Crystal	Symmetry	Case	Method	Cell volume per atom [Å^3/atom]	experiment
1T-PdSe2	-	-	r2SCAN meta-GGA	21	PdSe2 (Pbca): volume 21.20 Å³/atom (diffraction)
monoclinic SrV2MoO8	C2/m	-1.5% biaxial strain in the (010) plane	DFT (PBEsol)	15	-
rhombohedral ordered InO3Br0.5Cl0.5	R3m	-	r2SCAN meta-GGA	18	-
tetragonal FePt2Ga	I4/mmm	-	DFT (PBEsol)	14	-